Computed values

the cesium iron oxide CsFeO2 (P212121) was studied in r2SCAN+U, where its density equals 4.91 g/cm³.

the Sr-Au-Al compound SrAu2Al2 (P4/nmm) was studied in DFT (PBE), where its magnetic moment equals 0.0 μB per atom.

the vanadium manganese iron silicide VMnFeSi (F-43m) was studied in DFT (r2SCAN), where its magnetic moment equals 0.0 μB per atom.

Cu2ZnSiS4 (Pmn21) was studied in r2SCAN+rVV10, where its magnetic moment equals 0.0 μB per atom.

Within DFT (PBE), the K-Y-Sn compound KYSn (Pnma) (without spin polarization) is found to have a volume of 36 Å³ per atom.

Tl4BaSnTe4 (R-3m) was studied in hybrid DFT (HSE06), where its computed least direct gap equals 1.04 eV.

Within PBE+U, the scandium chromium vanadium oxide ScCrVO7 (R3) is found to have a volume of 20 Å³ per atom.

Within r2SCAN+U+rVV10, RbMn2O3(OH) (P-1) is found to have a magnetic moment of 0.0 μB per atom.

the lithium magnesium nickel oxide LiMg6NiO8 (P4/mmm) was studied in DFT (r2SCAN), where its formation energy equals -2.6 eV per atom.

the sodium manganese fluoride NaMn2F6 (R3) was studied in r2SCAN+U, where its computed least direct gap equals 0.71 eV.

tetragonal LaOF (P4/nmm) was studied in hybrid DFT (HSE06), where its formation energy equals -4.0 eV per atom. Experimentally, LaOF (R-3m) has a formation enthalpy of -1211 kJ/mol (powder, 298 K, oxide melt drop solution calorimetry).

Within DFT (r2SCAN), YCoC2H (Amm2) is found to have a formation energy of -0.4 eV per atom.

Within DFT (r2SCAN), the Ho-Ni-Ga compound Ho3Ni3Ga (Cmcm) is found to have a volume of 18 Å³ per atom.

the cesium rubidium bromide CsRbBr2 (Fm-3m) was studied in r2SCAN+rVV10, where its formation energy equals -2.0 eV per atom.

the Cs-Mg-Cd-Bi compound CsMg3CdBi3 (Pmm2) was studied in r2SCAN+rVV10, where its formation energy equals -0.4 eV per atom.

Se (R-3) was studied in diffusion Monte Carlo on cohesion (with LDA's fixed nodes, against r2SCAN+rVV10), where its correction by diffusion Monte Carlo to the cohesive energy equals -0.23 eV per atom.